DFT results

We ran the RPA on formation and cohesion (on PBEsol's orbitals) on tetragonal RbPb₂Br₅ (#140) and found that its RPA-calculated E_form is -1.30 eV per atom and its E_coh (RPA) is 2.73 eV per atom. We ran r²SCAN+rVV10, from the elastic constants on hexagonal SrZnOSe (#186) and found that its vL (polycrystal) is 4.62 km s⁻¹, its polycrystalline shear wave velocity vs is 2.51 km s⁻¹ and its Debye temperature θD calculated from elastic constants is 305 K. We ran r²SCAN+rVV10 on monoclinic Rb₃As₇ (#9) and found that its atomic volume is 34 Å³/atom. Experiment gives Rb3As7 (P21/c) a volume of 33.38 Å³/atom (diffraction). When monoclinic Mg₃Fe₃O₈ (#12) is calculated with r²SCAN+U, the density is 4.08 g/cm³, the energy relative to competing phases is 52 meV/atom and the density of states at the Fermi energy is 0.22 per eV per atom. When monoclinic CaNi₅Si₃ (#8) is calculated with DFT-r2SCAN, the atomic volume is 14 Å³/atom. We ran DFT-PBE on Be3B2O3N2 (Pmn21) and found that its atomic volume is 7 Å³/atom. We ran DFT-r2SCAN on double perovskite LiPr₂OsO₆ and found that its formation energy is -2.6 eV per atom. When tetragonal NaZn₄As₃ (#123) is calculated with r²SCAN+rVV10, the formation energy is -0.3 eV per atom. We ran r²SCAN+rVV10 on CsLaSe2 (R-3m) and found that its density is 4.99 g/cm³, its energy relative to competing phases is -126 meV/atom and its cohesive energy per atom is 4.70 eV per atom. We ran DFT-PBE on MgAgAs-type TiPtGe and found that its density is 9.76 g/cm³, its energy relative to competing phases is -167 meV/atom and its cohesive energy per atom is 5.72 eV per atom. When monoclinic NaNi₃GaO₅ (#10) is calculated with DFT-r2SCAN, the formation energy is -1.5 eV per atom. When rhombohedral PbNiO₃ (#161) is calculated with r²SCAN linear response, the magnon band width W_mag (linear-response method) is 99 meV, the Curie-Weiss temperature from linear response is -346 K and the spin-wave speed c from linear-response exchange parameters is 34.9 km s⁻¹.